According to DFT-r2SCAN, the (11-20) surface of Ga2AlAsSb2 [P3m1] (6.4 Å film) has an electron affinity of 4.70 eV.

At the PW91 level, the (010) surface of Sc2Se3 [Pnma] (5.7 Å film) shows an electron affinity of 4.48 eV.

According to DFT-PBEsol, the (001) surface of rock-salt PbTe [Fm-3m] (16.1 Å film) has an electron affinity of 3.84 eV. When PbTe (Fm-3m) is measured, the electron affinity is 4.6 eV (photoemission).

At the DFT-r2SCAN level, the (11-20) face of Ca3S2Se [P-6m2] (10.0 Å thick) shows an electron affinity of 2.14 eV.

At the BLYP level, the (010) face of Nb2O5 [Pmmn] (6.4 Å thick) shows an electron affinity of 3.69 eV. As measured, Nb2O5 (phase not stated) has an electron affinity of 4.33 eV.

At the HSE06@PBE level, a sheet of AlAgCl4 [C2/m] (4-layer) shows an electron affinity of 3.16 eV.

At the RPBE+D3 level, the (100) surface of stishovite (SiO2) [P42/mnm] (6.3 Å film) shows an electron affinity of 3.96 eV. Experimentally, SiO2 (phase not stated) has an electron affinity of 0.9 eV.

At the HSE06@PBE level, a sheet of InGaSe2 [R3m] (1 layer) (remark: doubtful) shows an electron affinity of 4.14 eV.

According to DFT-r2SCAN, the (001) face of ordered Hf0.5Ti0.5O2 [C2/m] (19.6 Å thick) has an electron affinity of 3.42 eV.

According to PBEsol+D3(BJ), a sheet of Cd2MgCl6 [P-31m] (2-layer) has an electron affinity of 4.02 eV.

According to rSCAN, the (100) face of CdBaAsF [P4/nmm] (8.8 Å thick) has an electron affinity of 2.45 eV.

At the DFT-r2SCAN level, the (001) face of rock salt AgCl (21.8 Å thick) shows an electron affinity of 4.17 eV. Experimentally, AgCl (Fm-3m) has an electron affinity of 3 eV.

At the rSCAN level, the (001) face of AlN [Fm-3m] (4.0 Å thick) shows an electron affinity of 1.67 eV. In experiments on AlN (wurtzite, P63mc), the electron affinity is 1.9 eV (298 K).

At the SCAN level, the (100) surface of BAl2P2As [Imm2] (7.3 Å film) shows an electron affinity of 4.57 eV.

At the HSEsol level, the (11-20) face of Al2InP3 [P3m1] (8.0 Å thick) shows an electron affinity of 4.00 eV.

According to HSE06@PBE, the (110) surface of zinc-blende InP [F-43m] (4.2 Å film) has an electron affinity of 3.40 eV. Experiment gives it an electron affinity of 4.38 eV (single crystal, (110) face, photoelectric threshold minus gap).